Computed values

We ran DFT-r2SCAN on SrPbTeO6 (space group P312) (shear strain of +3% between the [0001] and [11-20] directions) and found that its strain energy is 1.576 meV atom⁻¹ and its shear stress τ is 1.084 GPa.
We ran DFT (LDA) on L10 manganese aluminum (remark: doubtful: it relaxed to a cell whose proportions differ from the given one's by over 8%; without LO-TO splitting) and found that its maximum zone-center phonon frequency (no LO-TO splitting) is 363 cm-1.
We ran BEEF-vdW on Ba2SrH3O3Br3 (space group R3) (+1% uniaxial strain along [11-20]) and found that its mean atomic volume is 22.7 A^3/atom.
When indium oxide (space group C2/m) is calculated with PET-OMat-S (machine-learned potential) (remark: without LO-TO splitting), the maximum zone-center phonon frequency (no LO-TO splitting) is 602 cm-1. When In2O3 (cubic bixbyite, Ia-3) is measured, the highest zone-centre phonon is 628 cm⁻¹ (powder, 300 K, Raman scattering).
When Na2BaP2 (space group I4/mmm) is calculated with DFT-PBEsol, the mean atomic volume is 24.3 A^3/atom.
When CdI2-type hafnium disulfide (shear strain of +3.6% between the [1-100] and [11-20] directions) is calculated with DD-RSH-CAM, the calculated lowest direct bandgap is 2.670 eV.
We ran r²SCAN+D3(BJ) on 1T-vanadium diselenide (remark: doubtful: the cell's symmetry or starting geometry may have kept it from a lower structure; without LO-TO splitting) and found that its maximum zone-center phonon frequency (no LO-TO splitting) is 317 cm-1.
We ran DFT-PBEsol on La3Zn2Si (space group Cmmm) and found that its N(E) within ~0.2 eV of E_F is 0.753 states/eV per atom, its G_Hill is 22.85 GPa, its VRH-averaged elastic modulus E is 60.46 GPa, its direction-averaged Drude plasma frequency is 3.003 eV, its direction-averaged resistivity scaling figure of merit (ρ_0λ) is 20.37 10⁻¹⁶ Ω m² and its Hill-averaged Poisson ratio is 0.323.
We ran DFT-PBEsol on Pb2HgS2Se (space group P-3m1) and found that its lowest zone-center optical phonon frequency (negative if imaginary) is 46.54 cm-1.
We ran PET-OMAD-S (machine-learned potential) on YZrB4 (space group P6/mmm) and found that its G_Hill is 170.9 GPa, its VRH-averaged elastic modulus E is 396.9 GPa, its elastic stiffness coefficient c11 is 439.4 GPa, its elastic stiffness coefficient c12 is 56.12 GPa, its elastic stiffness coefficient c13 is 107.3 GPa and its elastic stiffness coefficient c33 is 338.6 GPa.
When Al5P4As (space group I-4m2) is calculated with GFN1-xTB (tight binding), the K_0 is 69 GPa.
We ran r²SCAN-L on SrAg2GaSn (space group Imm2) and found that its N(E) within ~0.2 eV of E_F is 0.478 states/eV per atom.